Hf6Ni16Si7 (Fm-3m) was studied in r²SCAN, where its cell volume per atom equals 12.5 Å^3/atom.
As measured, Na2Si2S5 (Cmcm) has a volume of 23.18 Å³/atom (diffraction). Na2Si2S5 (Cmcm) was studied in r²SCAN, where its cell volume per atom equals 23.5 Å^3/atom.